Experiment gives ScBO3 (R-3c) a volume of 9.93 Å³/atom (diffraction).
Q: What does PBE give for calcite-type ScBO3?
A: The average volume per atom is 10 Å³/atom.

Task: estimate the PW91 result for A-type Y2O3.
Answer: lowest Γ-point phonon frequency excluding acoustic modes (imaginary reported as negative) 136.5 cm⁻¹

Task: estimate the r2SCAN+D3(BJ) result for Ge1 S1 Se1 in P3m1, No. 156 (remark: doubtful).
Answer: hole conductivity effective mass (directional harmonic mean) 0.534 m0

Task: estimate the RPBE result for a 2D sheet of Mo2 Se1 Te3.
Answer: calculated VBM–CBM gap 1.3 eV

Q: What does LAK give for Hf2 O8 Si1 Ti1 in I-4m2, No. 119?
A: The calculated VBM–CBM gap is 4.2 eV.

Task: estimate the HSE06@PBE result for a 2D sheet of Ge1 Sb2 Te4 (in-plane εxx = εyy = +1.5%).
Answer: calculated VBM–CBM gap 0.6 eV

Task: estimate the HSE06@PBE result for BeBr2 in Ibam.
Answer: calculated Eg^dir 6.641 eV

Measurements on unstrained ScPb2NbO6 (alloy, Pm-3m) find a band gap of 3.2 eV (optical absorption edge).
Task: estimate the HSE03 result for ScPb2NbO6 in Pmm2 (-1.6% uniaxial strain along [010]).
Answer: calculated Eg^dir 3.261 eV